{"compound": "cubic zinc sulfide", "system": "+0.5% biaxial strain in the (111) plane", "method": "DFT (LDA)", "volume [Å³/atom]": 19, "expt.": "unstrained ZnS (F-43m): volume = 19.78 Å³/atom (diffraction)"}
{"compound": "GaB5N4P2", "space_group": "#156", "method": "GFN1-xTB (tight binding)", "volume [Å³/atom]": 11}
{"compound": "HfW2MoS8", "space_group": "P-6m2", "method": "PBE+D3(BJ)", "volume [Å³/atom]": 18}
{"compound": "nichromite (nickel chromite)", "system": "-2.25% uniaxial strain along [001]", "method": "rigid-ion Morse (force field)", "volume [Å³/atom]": 10, "expt.": "unstrained NiCr2O4 (Fd-3m): volume = 10.24 Å³/atom (302 K, diffraction)"}
{"compound": "CSi3", "space_group": "#6", "method": "DFT (PBEsol)", "volume [Å³/atom]": 15}
{"compound": "Al2NP", "space_group": "#156", "method": "DFT (LDA)", "volume [Å³/atom]": 15}
{"compound": "tetragonal WO3", "space_group": "P4/ncc", "method": "DFT (PBEsol)", "volume [Å³/atom]": 14, "expt.": "volume = 13.74 Å³/atom (diffraction)"}
{"compound": "GaAl5N6", "space_group": "P3m1", "method": "SevenNet-0 (machine-learned potential)", "volume [Å³/atom]": 11}
{"compound": "scandium indium nitride ScInN2", "space_group": "#123", "system": "at 6 GPa", "method": "SevenNet-0 (machine-learned potential)", "volume [Å³/atom]": 12}
{"compound": "WMo3S8", "space_group": "Pmm2", "system": "at 4.5 GPa", "method": "PBE+D3(BJ)", "volume [Å³/atom]": 16}
{"compound": "zirconium ruthenium carbide ZrRuC", "space_group": "#189", "system": "+1.2% biaxial strain in the (11-20) plane", "method": "PET-OMat-S (machine-learned potential)", "volume [Å³/atom]": 13}
{"compound": "3C-aluminum nitride", "system": "+1% biaxial strain in the (111) plane", "method": "DFT (PBE)", "volume [Å³/atom]": 11, "expt.": "unstrained AlN (P63mc): volume = 10.43 Å³/atom (diffraction)"}
{"compound": "indium gallium aluminum nitride InGaAl2N4", "space_group": "#187", "system": "at 6 GPa", "method": "PET-OMAD-S+D3(BJ) (machine-learned potential)", "volume [Å³/atom]": 11}
{"compound": "NaLaVO4", "space_group": "I4mm", "system": "spins alternating (110) planes", "method": "DFT (PBE)", "volume [Å³/atom]": 13}
{"compound": "intermetallic Co2Pt3PdNi2", "space_group": "#25", "system": "-1% biaxial strain in the (100) plane", "method": "MACE-MPA-0 (machine-learned potential)", "volume [Å³/atom]": 13}
{"compound": "intermetallic RuIrNi2Al4", "space_group": "#166", "method": "DFT (PBE)", "volume [Å³/atom]": 13}
{"compound": "CuInB2C2", "space_group": "#164", "system": "at 3 GPa", "method": "DFT (PBEsol)", "volume [Å³/atom]": 10}
{"compound": "intermetallic ZrCd", "space_group": "#129", "method": "PET-OMat-S (machine-learned potential)", "volume [Å³/atom]": 22}
{"compound": "trigonal selenium", "space_group": "#154", "system": "-0.8% uniaxial strain along [11-20]", "method": "PBE+D3(BJ)", "volume [Å³/atom]": 24, "expt.": "unstrained Se (P3121): volume = 27.26 Å³/atom (diffraction)"}
{"compound": "gallium aluminum oxide Ga3AlO6", "space_group": "#8", "method": "DFT (LDA)", "volume [Å³/atom]": 10}
{"compound": "AlTaP2Cl2", "space_group": "#10", "method": "DFT (PBE)", "volume [Å³/atom]": 20}
{"compound": "Pd2Ni2SiGe3", "space_group": "Pm", "system": "-1% biaxial strain in the (001) plane", "method": "MACE-MPA-0 (machine-learned potential)", "volume [Å³/atom]": 14}
{"compound": "TaWCN", "space_group": "#160", "method": "DFT (r2SCAN)", "volume [Å³/atom]": 11}
{"compound": "strontium niobium tin oxide Sr2NbSnO6", "space_group": "#123", "method": "DFT (r2SCAN)", "volume [Å³/atom]": 13}
{"compound": "Cu (copper)", "method": "DFT (LDA)", "volume [Å³/atom]": 11, "expt.": "volume = 11.83 Å³/atom (diffraction)"}
{"compound": "HfZrCN", "space_group": "#10", "system": "-0.5% uniaxial strain along [001]", "method": "rev-vdW-DF2", "volume [Å³/atom]": 12}
{"compound": "intermetallic RuCoAl2", "space_group": "#123", "system": "-2.4% biaxial strain in the (001) plane", "method": "DFT (r2SCAN)", "volume [Å³/atom]": 12}
{"compound": "MoSSe", "space_group": "#187", "system": "+3% biaxial strain in the (0001) plane", "method": "GFN1-xTB (tight binding)", "remark": "doubtful: it relaxed to a cell whose proportions differ from the given one's by over 8%", "volume [Å³/atom]": 20}
{"compound": "SnSeTe", "space_group": "P3m1", "system": "-2% biaxial strain in the (0001) plane", "method": "PBE+D3(BJ)", "volume [Å³/atom]": 27}
{"compound": "PbSiAs2", "space_group": "#160", "method": "DFT (PBE)", "volume [Å³/atom]": 29}
{"compound": "SiO2", "space_group": "I-4m2", "system": "+0.75% biaxial strain in the (100) plane", "method": "Vashishta (force field)", "volume [Å³/atom]": 21, "expt.": "unstrained SiO2 (P3221): volume = 12.56 Å³/atom (diffraction)"}
{"compound": "scandium tin nitride ScSn3N4", "space_group": "#221", "method": "MACE-MPA-0 (machine-learned potential)", "volume [Å³/atom]": 14}